DFT results

Compound, Space group, Case, experiment, Functional, Remark, Calculated VBM–CBM gap [eV]
PdIn2Br4Cl2, I4/mmm, [001] axis strained uniaxially by -1%, -, PBEsol+DMFT, -, 0.00
ordered Mg0.5Zn0.5O, Pmmn, -, "Mg0.5Zn0.5O (alloy, P63mc): band gap 4.5 eV (film)", HSE06, -, 4.20
Cs2BaF4, I4/mmm, -, -, RS-DDH, -, 9.41
Ni3Ga, I4/mmm, -, "Ni3Ga (Cu3Au type, Pm-3m): band gap 0 eV (a metal, no gap)", PBEsol+DMFT, -, 0.00
Sn2GeS6, P-3m1, -, -, LDA (VWN), -, 0.59
A-lanthana, -, -2% isotropic strain within the (11-20) plane, unstrained La2O3 (P-3m1): band gap 5.5 eV, PBEsol, -, 3.70
BaBiPO6, P312, -, -, HSE06, -, 3.11
Ni2GeS4, Fd-3m, -3% isotropic strain within the (001) plane, -, vdW-DF3-opt1, -, 0.00
Mg2Ge3ZnS6, P2/m, under 3 GPa pressure, -, PBEsol, -, 0.00
Ta2GaC MAX phase, P63/mmc, -, -, HSE06, -, 0.00
hexagonal C40 titanium disilicide, -, -2% isotropic strain within the (10-10) plane, "unstrained TiSi2 (face-centred orthorhombic, Fddd): band gap 0 eV (a metal, no gap)", HISS, -, 0.00
Li3YAs2, P-3m1, lattice fixed to that of Li3AcAs2, -, HSE06, -, 0.94
Sc2CI2, R-3m, starting from the C2/m structure, -, HSEsol, -, 0.63
CuAlSTe, P1, -, -, PBEsol, doubtful: it relaxed to a cell whose proportions differ from the given one's by over 8%, 0.04
LiHg2TlTe4, I-42m, -, -, LDA, -, 0.16
BaBi2O4, Fd-3m, -, -, HSE06, -, 2.30